Crystal; Symmetry; Case; Method; Remark; Calculated E_g [eV]; experiment
Ag₃Ba₂Ga₆Hg; P6̄m2; -; r2SCAN-L; -; 0.00; -
CoPt₂; I4₁/amd; (0 0 1) slab, film 5.7 angstroms in thickness; PBEsol+SOC; -; 0.00; -
Cu₂Ti; Cmcm; (0 1 0) slab, film 4.5 angstroms in thickness; r2SCAN; -; 0.00; -
rhombohedral trinickel diselenide; R32; (0001) slab, film 19.0 angstroms in thickness; HSE06; -; 0.00; -
CoMn₂Ni; P4/mmm; -; BLYP; -; 0.00; -
SbSc₂Te; P4/mmm; -; HSE06; -; 0.00; -
Cd2SPo; I-42d; (110) surface, 4.4 Å film; MS0; -; 2.06; -
LiCr2IO6; R3; -; PBEsol+DMFT; -; 2.21; -
ordered GaSe₀.₅S₀.₅; Pmn2₁; ultrathin sheet, 1-layer; sX-LDA; -; 2.60; -
Cu8Li5Zn; C2/m; -; HSE06; -; 0.00; -
AgSnY; P6₃mc; (101̄0) slab, film 8.1 angstroms in thickness; WC; -; 0.00; -
BiCsKLaSe₄; P2/m; -; HSE06; -; 2.37; -
AlAuTi; I4mm; -; WC; -; 0.00; -
Sm-type metallic lithium; -; -; PBEsol; -; 0.00; band gap 0 eV (a metal, no gap)
OTi₂Zn; Cmcm; (0 0 1) slab, film 6.2 angstroms in thickness; HSE06; -; 0.00; -
SrCa2Al; P4/mmm; -; r2SCAN; -; 0.00; -
tetragonal ruthenium sesquisilicide; P4̄c2; -; HSE06; -; 0.89; band gap 0.44 eV (high-temperature, thermal gap)
C₂LaMo₄PrSi₄; I4/mmm; -; PBEsol; 4f levels left out; 0.00; -
Cu₂HfS₂Se; C2/m; -; HSE06; -; 1.67; -
InMg₃Pd; C2/m; (0 0 1) slab, film 8.7 angstroms in thickness; LDA; -; 0.00; -
ordered W₀.₅Mo₀.₅Pt₂; -; (110)-oriented slab, approximately 8 Å thick; HSE06; -; 0.00; -
AgBaS₂ScSe; Cmcm; (1 1 0) slab, film 11.5 angstroms in thickness; HISS; -; 2.81; -
GeO2; C2/c; -; PBEsol; -; 3.09; GeO2 (rutile, P42/mnm): band gap 4.6 eV
Ge₂LaNi; Pnma; (1 1 0) slab, film 9.0 angstroms in thickness; r2SCAN; -; 0.00; -